DFT results

Task: estimate the DFT-PBEsol result for InPdTi (space group P63/mmc).
Answer: volume 17 A^3/atom

Q: What does DFT-HSE06 give for MgPb2SSe2 (space group Cmc21) (in the MgHg2SSe2 lattice)?
A: The theoretical E_gap is 0.6 eV.

Q: What does DFT-r2SCAN give for ordered In0.75Ga0.25P0.5Sb0.5 (space group C2)?
A: The minimum first-shell coordination distance d_min of Ga is 2.392 angstrom and the longest Ga bond length in the first coordination shell is 2.660 angstrom.

Q: What does DFT-PBEsol give for Cs2Ca2SbBi (space group P4mm) (remark: doubtful)?
A: The directionally averaged hole effective mass (harmonic mean) is 2.496 m0.

Q: What does DFT-HSE06 give for CdPbSSe (space group P63mc) (in the HgCdSSe lattice)?
A: The lowest optical phonon frequency at Γ (imaginary shown as negative) is -35.76 cm^-1.

Q: What does GAM give for ordered In0.5Al0.5P0.25Sb0.75 (space group P-4m2) (remark: doubtful: the gap is so narrow that the bands may be inverted)?
A: The directionally averaged hole effective mass (harmonic mean) is 0.060 m0.

Task: estimate the EAM (force field) result for bcc Au.
Answer: volume 17 A^3/atom
As measured, Au (Fm-3m) has a volume of 16.88 Å³/atom (293 K, diffraction).

Q: What does PBEsol+D3(BJ) give for ordered AgAl0.5Ga0.5S2 (space group I-4)?
A: The B0 is 80 GPa.